First-principles data

| crystal | symmetry | theory | longitudinal sound speed [km/s] | S-wave velocity VS [km/s] | ΘD [K] | experimental value |
|---|---|---|---|---|---|---|
| orthorhombic YTe3 | Cmcm, #63 | revPBE+D3 | 3.71 | 2.10 | 222 | Debye temperature 184 K (in the charge-density-wave state, from the low-temperature heat capacity, on a single crystal) |
| cubic Au | Fm-3m, #225 | SCAN | 3.13 | 0.890 | 116 | longitudinal speed of sound 3240 m/s (293 K, hard-drawn), transverse speed of sound 1.19 km/s (polycrystal), Debye temperature 165 K (fcc, 0 K, calorimetric) |
| bcc Nb | - | MS2 | 4.96 | 1.70 | 210 | longitudinal speed of sound 5.1 km/s (298 K), transverse speed of sound 2092 m/s (293 K), Debye temperature 275 K (low-temperature value) |
| trirutile NiTa2O6 | - | r2SCAN meta-GGA | 6.35 | 3.38 | 490 | - |
| orthorhombic CsSCN | Pnma, #62 | DFT (PBEsol) | 2.42 | 1.15 | 124 | Debye temperature 132 K (from elastic constants, from room-temperature ultrasonic elastic constants) |
| spinel CuRh2S4 | Fd-3m | vdW-DF-cx | 5.42 | 2.41 | 317 | - |
| tetragonal PtHg2 | P4/mmm, #123 | revPBE+D3 | 3.10 | 1.46 | 171 | Debye temperature 167 K (tetragonal, from recoil-free fraction, two-phase HgPt + Hg2Pt sample, 199Hg Mössbauer spectroscopy) |
| Ti2AlN | P63/mmc | SCAN | 8.85 | 5.46 | 762 | longitudinal speed of sound 8553 m/s (211 MAX phase), transverse speed of sound 5.328 km/s (polycrystal, resonant ultrasound spectroscopy), Debye temperature 761 K (211 MAX phase, calorimetric) |
| rutile-type CrO2 | - | vdW-DF3-opt2 | 9.03 | 4.84 | 746 | - |
| hexagonal Ce3Al | - | r2SCAN+D4 | 3.12 | 1.80 | 197 | - |
| 3C-SiC | F-43m | r2SCAN+D3 | 12.5 | 7.95 | 1186 | longitudinal speed of sound 11.2 km/s (cubic), Debye temperature 1200 K (3C, 300 K); SiC (phase not stated): transverse speed of sound 7700 m/s (ceramic, hot-pressed) |
| CoPS3 | C2/m | optB86b-vdW | 4.30 | 2.22 | 246 | - |
| Eu | Im-3m | DFT (PBEsol) | 2.09 | 1.20 | 110 | Eu (bcc, Im-3m): Debye temperature 127 K (0 K) |
| roquesite (CuInS2) | - | rVV10 | 4.61 | 2.29 | 269 | Debye temperature 273 K (T -> 0 K) |
| tetragonal PdPb2 | I4/mcm, #140 | r2SCAN+D4 | 2.92 | 1.29 | 151 | Debye temperature 152 K (calorimetric, low-temperature specific heat) |
| fcc Pb | - | vdW-DF2 | 2.11 | 0.935 | 94.1 | longitudinal speed of sound 1960 m/s (bulk material), transverse speed of sound 700 m/s (rolled), Debye temperature 88 K (fcc) |